MoRu$_5$Si$_4$ [P4/mmm]
functional: SevenNet-0 (machine-learned potential)
average volume per atom: 13.2 Å^3/atom

BSc$_3$N$_4$ [Imm2]
functional: GAM
average volume per atom: 12.7 Å^3/atom

NbCoSi [Imma]
functional: MACE-MPA-0 (machine-learned potential)
average volume per atom: 13.0 Å^3/atom

Mg6CdAl [P4/mmm]
functional: LAK
average volume per atom: 21.2 Å^3/atom

Hf$_2$ZrSnO$_8$ [I-42m]
functional: DFT (PBEsol)
average volume per atom: 11.1 Å^3/atom

FeCo$_3$Pt [P2$_1$/m], at 4 GPa
functional: PET-OMat-S (machine-learned potential)
average volume per atom: 11.9 Å^3/atom

YLu$_2$TaO$_7$ [Cmcm], +1.5% biaxial strain in the (001) plane
functional: DFT (r2SCAN)
average volume per atom: 13.1 Å^3/atom

Rb$_2$InAsBr$_6$ [R-3]
functional: hybrid DFT (HSE06)
average volume per atom: 36.6 Å^3/atom

neon [Fm-3m]
functional: r²SCAN+D3(BJ)
remark: doubtful: two programs disagree under rVV10
average volume per atom: 17.3 Å^3/atom

TlAlPo$_2$ [I4/mcm], +3% biaxial strain in the (001) plane
functional: rSCAN
average volume per atom: 35.7 Å^3/atom

Ti$_3$MoSi$_4$ [Pm], -3% biaxial strain in the (001) plane
functional: DFT (r2SCAN)
average volume per atom: 14.1 Å^3/atom

Sn$_2$Pb$_2$SSe$_3$ [P3m1]
functional: PET-OMAD-S (machine-learned potential)
average volume per atom: 32.7 Å^3/atom

H$_3$Se$_2$ [P1], at 4 GPa
functional: HSE06+D3
average volume per atom: 13.8 Å^3/atom

calcium orthostannate [Pbam], +3% biaxial strain in the (100) plane
functional: PET-MAD-S 1.6 (machine-learned potential)
average volume per atom: 13.6 Å^3/atom
lab value: unstrained Ca2SnO4 (Pbam): volume = 13.02 Å³/atom (diffraction)

YZnSn [P63/mmc], -0.5% biaxial strain in the (0001) plane
functional: MACE-MPA-0 (machine-learned potential)
average volume per atom: 23.0 Å^3/atom

cubic perovskite lithium tantalate
functional: PET-OMat-S (machine-learned potential)
average volume per atom: 12.4 Å^3/atom
lab value: LiTaO3 (R3c): volume = 10.56 Å³/atom (diffraction)

Au$_4$Ga$_3$Pb$_3$ [P3m1]
functional: PET-OMAD-S (machine-learned potential)
average volume per atom: 22.5 Å^3/atom

Ba2Al2O5 [P4/mmm], at 20 GPa
functional: PET-MAD-S 1.6 (machine-learned potential)
average volume per atom: 11.8 Å^3/atom

NaIrF$_6$ [R-3m]
functional: SevenNet-0 (machine-learned potential)
average volume per atom: 14.4 Å^3/atom

As$_2$SO$_2$ [P1], P1 order with 44% unlike pairs
functional: SevenNet-l3i5+D3(BJ) (machine-learned potential)
average volume per atom: 19.9 Å^3/atom

Ni$_3$Sn [I4/mmm]
functional: DFT (r2SCAN)
average volume per atom: 12.6 Å^3/atom
lab value: Ni3Sn (Fm-3m): volume = 13.37 Å³/atom (diffraction)

V$_2$CoAuNi$_8$ [P-4m2]
functional: DFT (PBEsol)
average volume per atom: 11.4 Å^3/atom

Ta2TiWCo8 [P-4m2], at 6 GPa
functional: DFT (r2SCAN)
average volume per atom: 12.3 Å^3/atom

Li$_2$CrBr$_4$ [C2/m], +0.8% biaxial strain in the (010) plane
functional: DFT (r2SCAN)
average volume per atom: 23.8 Å^3/atom